Simulation summary

At the DFT-PBEsol level, a Br_Te center in a sheet of MoSTe (1 out of 12) shows an a-axis lattice constant of 3.302 Å, a vertical distance between the top and bottom atoms of 3.420 Å, an avg. dopant–NN distance (3 neighbors) of 2.588 Å and an areal strain based on area per atom of -0.747 %.
According to DFT-PBEsol, Sr substituting for K in cubic perovskite KMnF3 (space group Pm-3m) (1 in 8) has an a-axis lattice constant of 4.199 Å, an avg. dopant–NN distance (12 neighbors) of 2.779 Å and a per-atom volume change ΔV/V0 of 1.232 %.
According to BLYP, TiHfAlCuO6 (space group R3) (remark: doubtful) has a direction-averaged hole mass mh (harmonic mean) of 5.234 m_e.
At the DFT-PBEsol level, Al5P2As3 (space group R3m) shows an a-axis lattice constant of 3.961 Å and a c of 48.48 Å.
According to DFT-PBE, the (001) surface of W2Ta (space group Fmmm) (20.4 Å thick film) has an average distance from each atom to its closest neighbor of 2.742 Å, a slab thickness between the outermost nuclei of 18.09 Å and a shortest nearest-neighbor distance of 2.726 Å.
As measured, In5P3As2 (alloy, F-43m) has a band gap of 0.93 eV (film, 4 K, photoluminescence). At the LAK level, a neutral Va_P center (site 1 of 3) in In5P3As2 (space group Cm) (supercell size: 30 atoms) shows a calculated widest band gap in the vicinity of the Fermi level of 0.774 eV and a calculated HOMO-LUMO gap of 0.000 eV.
According to PET-OMat-S (machine-learned potential), Cu5Pt3Co4 (space group Pmm2) has a Hill shear modulus of 56.79 GPa, a Young's modulus (Voigt–Reuss–Hill average) of 153.8 GPa, a highest phonon frequency at q = 0 for the cell used in the calculation of 253.2 cm⁻¹, a Poisson's ratio (Hill) of 0.354, a polycrystalline P-wave velocity of 4.505 km s⁻¹ and a vt (polycrystal) of 2.142 km s⁻¹.
At the PBE+D3(BJ) level, VMoS4 (space group P-6m2) shows an electronic density of states near the Fermi level (within about 0.4 eV) of 0.295 states/eV per atom, a spin polarization near the Fermi level of -18.95 % and a maximum local spin moment of 0.603 Bohr magnetons.
According to r²SCAN+rVV10, the (110) surface of CrB4 (space group Immm) (9.6 Å thick film) (remark: doubtful) has an electron work function of 5.39 eV.
According to SCAN, Mo2WReP4As4 (space group P1) has an electronic density of states near the Fermi level (within about 0.4 eV) of 0.230 states/eV per atom.
According to DFT-PBEsol, NiTaSi2 (space group Pmn21) has an electronic density of states near the Fermi level (within about 0.2 eV) of 0.525 states/eV per atom.
Measurements on undoped AlPO4 (phase not stated) find an optical gap of 8.1 eV. According to DFT (LDA), a neutral Va_P center in AlPO4 (space group I-4) (48-atom supercell at -1.5% (001) epitaxial strain) has a calculated widest band gap in the vicinity of the Fermi level of 3.144 eV and a calculated HOMO-LUMO gap of 1.147 eV.